PBE predicts that BaCaSb4 (Pm) (+1.6% biaxial strain in the (001) plane) has a volume of 33.3 Å3/atom.
PBEsol predicts that Ba3SrZr2O8 (Amm2, No. 38) (+3% [001] uniaxial strain) has a volume of 16.5 Å3/atom.
r2SCAN predicts that La2NiSiTe6 (P4/mmm, No. 123) (at a pressure of 5 GPa) has a volume of 26.7 Å3/atom.
PET-OMAD-S (machine-learned potential) predicts that CsBrF (I4/mmm) has a volume of 29.8 Å3/atom.
PBEsol predicts that In6GaP5As2 (I4mm, No. 107) (+2.4% isotropic strain within the (001) plane) has a volume of 21.2 Å3/atom.
PET-MAD-S 1.6 (machine-learned potential) predicts that CuAlO2 (P4/mmm, No. 123) (at a pressure of 12 GPa) has a volume of 9.5 Å3/atom. When CuAlO2 (R-3m) at ambient pressure is measured, the volume is 10.04 Å³/atom (diffraction).
PBE gives NbMo (Cmmm, No. 65) (-2% isotropic strain within the (001) plane) a volume of 16.4 Å3/atom.
LDA gives In2TeS (Ama2, No. 40) a volume of 26.7 Å3/atom.